alpha-MnO2: calculated and measured properties

Lattice thermal conductivity at 300 K. Calculations give 62 W/(m K) with r2SCAN+U. Measurements give 0.65 W/(m K) (thermal conductivity, α, 300 K, n-type, hydrothermally synthesized sample).

Density. Calculations give 4.32 g/cm³ with r2SCAN, 4.35 g/cm³ with r2SCANh, 4.31 g/cm³ with r2SCAN+U+rVV10, 4.34 g/cm³ with HSE06, 4.27 g/cm³ with r2SCAN+U and 4.36 g/cm³ with r2SCAN+rVV10. Measurements give 4.21 g/cm³ (α) and 4230 kg/m³, or 4.23 g/cm³ (cryptomelane, α).

Volume. Calculations give 11.14 Å³/atom with r2SCAN, 11.16 Å³/atom with r2SCAN+U+rVV10, 11.05 Å³/atom with r2SCANh, 11.08 Å³/atom with HSE06, 11.04 Å³/atom with r2SCAN+rVV10 and 11.26 Å³/atom with r2SCAN+U. Measurements give 11.43 Å³/atom (diffraction).